Q: What does MACE-MPA-0 (machine-learned potential) give for ZrHfN₂ (space group C2/m)?
A: The shear modulus (Hill average) is 129.9 GPa, the Young's modulus (Hill average) is 334.5 GPa, the Poisson's ratio (Hill average) is 0.288, the longitudinal speed of sound in a polycrystal is 6.493 km/s, the transverse speed of sound in a polycrystal is 3.543 km/s and the elastic Debye temperature is 514.6 K.

Q: What does DFT-r2SCAN give for SiC (space group P3m1) (+1.12% shear strain between [0001] and [1-100])?
A: The calculated band gap is 2.06 eV.
Experiment gives unstrained SiC (6H, P63mc) a band gap of 3.0 eV (300 K).

Task: estimate the MACE-MPA-0 (machine-learned potential) result for Ge5SiN8 (space group I-4).
Answer: bulk modulus 187 GPa

Task: estimate the DFT (LDA) result for AlInO₃ (space group Cm) (remark: doubtful).
Answer: hole mass (harmonic mean over directions) 2.992 m_e

Q: What does GW (G0W0 from PBE) give for Ge₄SSeTe₂ (space group Pm)?
A: The calculated band gap is 0.69 eV.

Task: estimate the PET-OMat-S (machine-learned potential) result for TaV3O8 (space group Cmmm) (+0.8% biaxial strain in the (100) plane).
Answer: volume 11.0 Å³/atom

Task: estimate the PET-OMat-S (machine-learned potential) result for Sr₂SiCO₆ (space group R32) ((0001) biaxial strain, ε = +2%).
Answer: energy relative to the unstrained cell 4.218 meV/atom and mean in-plane stress, positive in tension 2.146 GPa

Task: estimate the DFT-r2SCAN result for CrBaSb₂ (space group I4/mmm) (+1.5% uniaxial strain parallel to [001]).
Answer: magnetic moment 0.00 μB/atom

Q: What does DFT-PBEsol give for LiIrGa2 (space group Fm-3m)?
A: The formation energy is -0.50 eV/atom.

Q: What does r2SCAN+D3(BJ) give for demicheleite-(Br) (bismuth sulfobromide) (+1.5% uniaxial strain parallel to [010])?
A: The electron effective mass is 0.43 m_e.

Q: What does CHGNet 0.3.0 (machine-learned potential) give for FeCo3 (space group Pmm2) (-0.5% biaxial strain in the (001) plane)?
A: The volume is 10.8 Å³/atom.

Q: What does PET-MAD-S 1.6+D3(BJ) (machine-learned potential) give for Mg₄SiGe (space group P4/mmm) (uniaxially strained by +3% along [100], zero transverse strain)?
A: The lowest optical phonon at the zone centre (negative if imaginary) is 140.2 cm⁻¹.

Task: estimate the MACE-MPA-0 (machine-learned potential) result for Sn₄S₅Se₃ (space group Cm) (Cm atomic arrangement with 50% mixed pairs) (remark: doubtful: it includes the strain energy of another functional's geometry).
Answer: energy relative to the Cm order with 33% unlike pairs -5.525 meV/atom

Task: estimate the SevenNet-l3i5 (machine-learned potential) result for ZnHgSSe (space group P3m1).
Answer: volume 25.3 Å³/atom

Q: What does LAK give for Pt₃RbCsS₄ (space group Cmmm) (remark: doubtful: it includes the strain energy of another functional's geometry)?
A: The formation energy is -0.97 eV/atom.

Q: What does DFT-PBEsol give for VTa₃O₁₀ (space group Pm) ((001) biaxial strain, ε = +1.6%)?
A: The hole mass (harmonic mean over directions) is 2.259 m_e.

Q: What does DFT-PBE give for TiSnPb₂O₆ (space group P4mm) (uniaxially strained by +2.4% along [110], zero transverse strain)?
A: The electron effective mass is 0.56 m_e.

Task: estimate the DFT-PBEsol result for MnMo (space group P4/mmm).
Answer: formation energy 0.13 eV/atom

Q: What does BLYP+D3 give for Cu₂CaO₄ (space group I4₁/a) ((001) biaxial strain, ε = -3%)?
A: The electron effective mass is 2.49 m_e.

Task: estimate the DFT-PBE result for Pt₆CoHf (space group P4/mmm).
Answer: density of states within about 0.4 eV of the Fermi level 0.980 states/eV per atom and largest spin moment on one atom 2.124 μB

Q: What does DFT-PBE give for VNbTaN₃ (space group P3m1)?
A: The density of states within about 0.2 eV of the Fermi level is 0.114 states/eV per atom.

Q: What does DFT-PBEsol give for zinc-blende ZnSe (space group F-43m)?
A: The volume is 22.3 Å³/atom.
Measurements on it find a volume of 22.76 Å³/atom (diffraction).

Task: estimate the r2SCAN+D3(BJ) result for bismuth oxide (Bi₂O₃) (space group Fd-3m) ((111) biaxial strain, ε = -0.5%).
Answer: energy relative to the unstrained cell 0.377 meV/atom and mean in-plane stress, positive in tension -0.428 GPa

Task: estimate the PET-OMat-S (machine-learned potential) result for Ni₂CoMn (space group F-43m).
Answer: lowest optical phonon at the zone centre (negative if imaginary) 184.3 cm⁻¹